Simulation summary

PBEsol gives the (010) surface of Ge3SiC (Cm) (7.3 Å film) an ionization energy of 4.78 eV. PBEsol+U predicts that a (100)-oriented surface of CrF₆InSc (C2) (11.6 Å thick film) has an ionization energy of 5.91 eV. PBEsol gives the (100) surface of SrBe2P2 (I4/mmm) (9.1 Å film) an ionization energy of 4.01 eV. GAM predicts that a (112̄0)-oriented surface of BiKSeTe (R3m) (6.6 Å thick film) has an ionization energy of 4.29 eV. BEEF-vdW predicts that a (101)-oriented surface of F₄LiY (I4₁/a) (9.3 Å thick film) (remark: doubtful: the cell's symmetry or starting geometry may have kept it from a lower structure) has an ionization energy of 8.32 eV. MS1 gives the (100) surface of NpAsS (P4/nmm) (5.7 Å film) an ionization energy of 3.95 eV. HSE12 predicts that a (100)-oriented surface of Ca₄PbTe₅ (I4/mmm) (9.0 Å thick film) has an ionization energy of 5.13 eV. HSE06 gives the (100) surface of La2TaN3O (Immm) (9.9 Å film) an ionization energy of 3.37 eV. r2SCAN gives a (001)-oriented surface of rutile O₂Ti (4.4 Å thick film) an ionization energy of 5.64 eV. In experiments on it, the ionisation energy is 7.36 eV (single crystal, (001) face, photoelectron spectroscopy). HSEsol gives the (010) surface of LaSeO3F (P-1) (13.4 Å film) an ionization energy of 6.23 eV. PBEsol gives a (100)-oriented surface of Ca₂H₄Pd (I4/mmm) (3.5 Å thick film) an ionization energy of 4.41 eV. r2SCAN+rVV10 gives a sheet of Hf₃S₈Sn (P2/m) (2-layer-thick film) an ionization energy of 6.86 eV. r2SCAN+D3(BJ)-ATM predicts that a (001)-oriented surface of Cd₂O₄Si (Fddd) (11.8 Å thick film) has an ionization energy of 6.97 eV. HSE12s predicts that a (010)-oriented surface of HgMgS₂ (Pna2₁) (8.1 Å thick film) has an ionization energy of 6.88 eV. r2SCAN+D4 predicts that a (010)-oriented surface of Hg₂S₄SeZn₃ (Cm) (5.9 Å thick film) has an ionization energy of 6.02 eV. r2SCAN predicts that a (11-20) film of AlGa₃PSb₃ (thickness ≈ 8 Å, indices referred to the ordered cell, Bi substituted for the outermost Sb) has an ionization energy of 4.68 eV. r2SCAN predicts that a (100)-oriented surface of AsBaCdF (P4/nmm) (13.1 Å thick film) has an ionization energy of 3.65 eV. r2SCAN+rVV10 gives a (001)-oriented surface of F₄LiSc (I4₁/a) (12.5 Å thick film) an ionization energy of 9.70 eV. r2SCAN+rVV10 gives a sheet of AlCl₆Co an ionization energy of 7.52 eV. HSE06 gives a (100)-oriented surface of Br₂Cl₂Cs₂Pb (I4/mmm) (5.6 Å thick film) an ionization energy of 6.09 eV. BEEF-vdW gives a (100)-oriented surface of MgS₄SeZn₄ (Imm2) (3.9 Å thick film) an ionization energy of 6.20 eV. r2SCAN gives a (112̄0)-oriented surface of ClCoHO (P6₃mc) (4.9 Å thick film) an ionization energy of 6.66 eV. PBEsol+D3(BJ) gives a (112̄0)-oriented surface of BaBrPSr (R3m) (9.0 Å thick film) an ionization energy of 3.30 eV. HSEsol gives a (112̄0)-oriented surface of Cl₆NaRb₂Rh (P3̄m1) (10.4 Å thick film) an ionization energy of 6.99 eV.